LiZrNbCu (Pmm2) was studied in MACE-MPA-0 (machine-learned potential), where its bulk modulus B0 equals 87 GPa.
Nb_Zr (site 2 of 4) in Zr8C3N5 (Cmm2) (6.25% Nb doping) was studied in DFT (PBE), where its lattice parameter a equals 6.544 Å, its length of lattice vector b equals 9.248 Å, its lattice constant c equals 6.547 Å, its doped-site bond distance d_avg, averaged over the 6 nearest neighbours equals 2.288 Å and its volumetric strain based on volume per atom equals -0.781 %.
Within rev-vdW-DF2, ZrTiH2 (Pmmm) is found to have a DOS within ~0.4 eV of EF of 0.608 states/eV per atom.
Within HSE06@PBE, an In2Ga2AlAs5(010) slab (Cm) (8.2 Å thick film) is found to have a calculated direct band gap of 1.859 eV.
The (11-20) surface of wurtzite GaSb (P63mc) (4.4 Å film) was studied in DFT (PBE), where its calculated band-gap energy equals 1.35 eV. In experiments on GaSb (P63mc), the band gap is 0.84 eV (nanostructure, monochromated valence EELS onset).
Within DFT (PBE), a face-centered cubic Co(111) slab (8.1 Å thick film) is found to have a DOS within ~0.2 eV of EF of 0.813 states/eV per atom, a spin polarisation of the electronic states near the Fermi level of -63.63 % and a highest spin moment of any atom of 1.722 μ_B.
Within DFT (PBEsol), a TiCoSi(10-10) slab (P-62m) (10.3 Å thick film) is found to have a surface energy σ of 3.08 J m⁻².
Neutral v_Ge (site 6 of 6) in Ge3Si (P3m1) (Ge-rich limit, 32-atom supercell) was studied in DFT (r2SCAN) (remark: doubtful: it includes the strain energy of another functional's geometry), where its formation energy E_f equals 2.91 eV.
Within PET-OMAD-S (machine-learned potential), a Mg4CdS5(100) slab (I-4m2) (4.0 Å thick film) is found to have a surface energy σ of 0.50 J m⁻².
Within r2SCAN+D3(BJ), As_S (site 1 of 7) in NbW3S7Se (P3m1) (site fraction 1/21) (remark: doubtful: the average over energy may be far from the value at the Fermi level itself, and can even change the other way) is found to have a DOS within ~0.4 eV of EF of 0.215 states/eV per atom.
Neutral v_Bi in Bi2Te3 (R-3m) (+1% biaxial (0001) strain, 35-atom supercell, Bi-rich conditions) was studied in PBE+D3(BJ) (remark: doubtful), where its formation energy E_f equals 2.36 eV.
Neutral H_i in zincblende ZnS (F-43m) (supercell of 32 atoms) was studied in DFT (PBE), where its displacement d_max of the most displaced host atom equals 0.567 Å.
W2MoS5Se (Cm) was studied in PBE+D3(BJ), where its ΔHf equals -0.92 eV/atom.
a LiOsO3(11-20) slab (R-3c) (5.1 Å thick film) was studied in DFT (PBEsol), where its work function Φ equals 5.08 eV.
Within DFT (PBE), a slab model of the (001) surface of In (thickness ≈ 13 Å, Sb substituted for the outermost In) (remark: doubtful) is found to have a DOS within ~0.2 eV of EF of 0.498 states/eV per atom.
Within DFT (PBEsol), a RuNiAl4(11-20) slab (R-3m) (8.1 Å thick film) is found to have an average distance from each atom to its closest neighbor of 2.416 Å, a film thickness (nucleus to nucleus) of 6.188 Å and a minimum interatomic distance of 2.365 Å.
Within PET-OMat-S (machine-learned potential), a Pb4SnSe4Te(11-20) slab (R3m) (6.5 Å thick film) is found to have a surface energy σ of 0.38 J m⁻².
Within hybrid DFT (HSE06), a two-dimensional (2D) nanosheet of Bi2InSbTe6 (Pm) (1-layer) is found to have a calculated direct band gap of 1.278 eV.
Neutral v_Ni (site 2 of 2) in KNiPS4 (P42/mnm) (28-site supercell, all Δμ = 0 relative to the elemental phases) was studied in PET-OMat-S (machine-learned potential), where its formation energy E_f equals 1.95 eV.
TaVO5 (P21/m) was studied in DFT (PBEsol) (remark: doubtful: it includes the strain energy of another functional's geometry), where its ΔHf equals -2.56 eV/atom.
Within DFT (PBE), an AgAu2(010) slab (Immm) (10.2 Å thick film) is found to have a DOS within ~0.2 eV of EF of 0.268 states/eV per atom.
Within DFT (LDA), a two-dimensional (2D) nanosheet of Hf2ReS3Se3 (remark: doubtful) is found to have a work function Φ of 5.79 eV.
Within DFT (PBEsol), ZrGeO4 (Cmmm) is found to have a cell volume per atom of 11.1 Å³ per atom. Experimentally, ZrGeO4 (I41/a) has a volume of 10.41 Å³/atom (diffraction).
a rhombohedral Sb(10-11) slab (10.8 Å thick film) was studied in PBE+D3(BJ) (remark: doubtful), where its DOS within ~0.2 eV of EF equals 0.087 states/eV per atom.
rock-salt LuS (Fm-3m) was studied in DFT (r2SCAN), where its cell volume per atom equals 19.3 Å³ per atom. In the lab, it shows a volume of 19.12 Å³/atom (diffraction).
Zn_Al in wurtzite AlN (25% Zn doping) was studied in DFT (PBEsol), where its lattice parameter a equals 3.120 Å, its lattice constant c equals 5.127 Å, its doped-site bond distance d_avg, averaged over the 4 nearest neighbours equals 1.976 Å and its volumetric strain based on volume per atom equals 2.568 %.
TiN (I4/mmm) was studied in DFT (PBE), where its DOS within ~0.4 eV of EF equals 0.428 states/eV per atom, its direction-averaged ωp equals 7.656 eV, its basal-plane Drude plasma energy ħω_p equals 7.655 eV, its ωp ∥ c equals 7.656 eV, its product of resistivity and electron mean free path, averaged over directions equals 6.035 10⁻¹⁶ Ω m² and its resistivity–mean free path product in the basal plane equals 6.033 10⁻¹⁶ Ω m². Measurements on TiN (Fm-3m) find a plasma energy of 7 eV.
Within DFT (PBE), In2PSb (P3m1) is found to have an elastic constant C44 of 18.85 GPa, a Poisson's ratio from the Hill-averaged bulk and shear moduli of 0.287, a calculated Vickers hardness (empirical relation) of 3.340 GPa, a polycrystalline longitudinal elastic wave velocity vl of 3.821 km/s, a transverse sound velocity vt of the polycrystalline aggregate of 2.088 km/s and a Debye temperature from elastic constants of 220.0 K.
Neutral H_i in CdHgTe2 (P3m1) (36-site supercell, all Δμ = 0 relative to the elemental phases) was studied in r2SCAN+rVV10 (remark: doubtful: it includes the strain energy of another functional's geometry), where its formation energy E_f equals 1.55 eV.
Within DFT (PBE), a Pb5SeTe4(110) slab (I4/mmm) (6.4 Å thick film) is found to have a CBM depth below vacuum of 3.23 eV.
Within DFT (PBE), LiNbO3-type ZnTiO3 (R3c) is found to have a cell volume per atom of 10.6 Å³ per atom.
a Ta3Nb2(001) slab (C2/m) (15.4 Å thick film) was studied in MACE-MPA-0 (machine-learned potential), where its surface energy σ equals 2.25 J m⁻².